Computed values

NiSi4Ti (space group R-3m), +1% uniaxial strain along [11-20] | r2SCAN meta-GGA | density of states within about 0.2 eV of the Fermi level 0.314 states/eV per atom
Pb3C2Ge (space group I-4m2) | r2SCAN meta-GGA (remark: doubtful) | density of states within about 0.2 eV of the Fermi level 0.229 states/eV per atom
NbSSe, atomically thin sheet, +0.5% biaxial strain in its plane | r2SCAN meta-GGA (remark: doubtful) | work function 5.99 eV
B2 CoAl (space group Pm-3m), on the lattice of CoFe | r2SCAN meta-GGA | net magnetic moment 0.06 μB per atom
BiI4Li (space group Imma), -1% biaxial strain in the (001) plane | PBE+D3(BJ) | mean electron effective mass 0.37 electron masses
CuNi2 (space group P-3m1) | GGA-PBE (remark: doubtful: it includes the strain energy of another functional's geometry) | formation energy 0.07 eV per atom
Cs2GaInSe4 (space group I-42m) | MACE-MPA-0 (machine-learned potential) (remark: without LO-TO splitting) | highest zone-center phonon frequency 224 cm⁻¹
MoGeO4 (space group I-4m2), at 6 GPa | r2SCAN+rVV10 | volume 11.3 Å³ per atom
Hf3ZrO8 (space group I-42m), -1% biaxial strain in the (001) plane | GGA-PBE | strain normal to the (001) plane 0.443 %
KNaSn7 (space group P3m1) | PET-OMat-S (machine-learned potential) | bulk modulus 30 GPa
Ga2GeMgN4 (space group I-4), +1.5% biaxial strain in the (001) plane, other dimensions held | PET-OMat-S (machine-learned potential) | lowest optical phonon at the zone centre (negative if imaginary) 195.6 cm⁻¹
GaInLu2Se6 (space group P-6m2) | MACE-MPA-0+D3(BJ) (machine-learned potential) | shear modulus (Hill average) 12.53 GPa | Young's modulus (Hill average) 35.18 GPa | elastic constant C11 78.85 GPa | elastic constant C12 67.64 GPa | elastic constant C13 47.52 GPa | elastic constant C33 72.69 GPa
NaCl-type lanthanum nitride | GGA-PBEsol | bulk modulus 129 GPa [measured: bulk modulus 135 GPa (rocksalt (B1), powder, 300 K, high-pressure XRD)]
ordered SnS1.5Te0.5 (space group P3m1), -2.4% biaxial strain in the (0001) plane | PBE+D3(BJ) | strain normal to the (0001) plane 2.213 %
ordered Mg0.5Zn0.5Cl2 (space group C2/m), +1.6% biaxial strain in the (100) plane | DFT-LDA (remark: doubtful: it includes the strain energy of another functional's geometry) | energy relative to the unstrained cell 10.42 meV/atom
Ge2O6TiZr (space group R3m) | GGA-PBEsol | volume 13.1 Å³ per atom
ordered BiTe0.25Se0.75 (space group R-3m) | GGA-PBEsol | lattice constant a 4.615 Å | lattice constant c 36.66 Å | density 8.843 g/cm³ | mean distance to the nearest neighbour 3.050 Å | shortest distance from Te to its first shell of neighbours 3.187 Å | longest distance from Te to its first shell of neighbours 3.187 Å
O4SnZr (space group P-4m2) | HSE06@PBE | calculated smallest direct gap 3.352 eV
ordered Zr0.5Ti0.5O2 (space group Cmmm) | LAK (remark: doubtful: it includes the strain energy of another functional's geometry) | formation energy -3.54 eV per atom [measured: ZrTiO4 (Pbcn): formation enthalpy -2024.1 kJ/mol (298 K)]
N6Nb3Ta2Zr (space group Cm), +1.5% uniaxial strain along [001] | GGA-PBEsol | volume 10.7 Å³ per atom
BrCd2Sb (space group P3m1) | GGA-PBEsol | density 5.199 g/cm³ | mean distance to the nearest neighbour 2.771 Å | lattice constant a 4.704 Å | lattice constant c 7.108 Å | mean distance from the Sb site to its 4 nearest neighbours 2.726 Å
ordered WS0.25Se1.75 (space group P3m1), +2.4% biaxial strain in the (0001) plane | GGA-PBE | mean electron effective mass 0.46 electron masses
AlGa2In3N6 (space group Pmm2), at 4 GPa | AM05 (remark: doubtful: the gap is so narrow that the bands may be inverted) | mean electron effective mass 0.25 electron masses
ordered Si0.1Ge0.9 (space group R3m) | DFT-LDA | volume 21.9 Å³ per atom
WReTe4 (space group Cm), at 3 GPa | r2SCAN+D3(BJ) | density of states within about 0.2 eV of the Fermi level 0.344 states/eV per atom
Al2Cu2Se3Te (space group C2), +1.6% uniaxial strain along [100] | GGA-PBE | hole mass (harmonic mean over directions) 0.297 m_e | energy relative to the unstrained cell 1.150 meV/atom | uniaxial stress, positive in tension 1.003 GPa
ordered GaSb0.5As0.5 (space group P3m1) | GGA-PBE | density 5.193 g/cm³ | mean distance to the nearest neighbour 2.547 Å | lattice constant a 4.222 Å | lattice constant c 6.961 Å | mean distance from the Sb site to its 4 nearest neighbours 2.647 Å
MnNiP (space group P-62m), +1.6% biaxial strain in the (10-10) plane | GGA-PBEsol | volume 11.1 Å³ per atom
α-O4SnW, +1.2% biaxial strain in the (010) plane | GGA-PBEsol | calculated band gap 1.12 eV [measured: unstrained O4SnW (α (orthorhombic), Pnna): band gap 1.7 eV (indirect, approximate)]
1T-palladium ditelluride | GGA-PBE | lowest optical phonon at the zone centre (negative if imaginary) 73.45 cm⁻¹
Fe3Ni5 (space group Pmm2), +0.5% biaxial strain in the (001) plane | GGA-PBE | volume 11.3 Å³ per atom
Al3As4Ga5P4 (space group R3m) | MACE-MPA-0 (machine-learned potential) | volume 22.2 Å³ per atom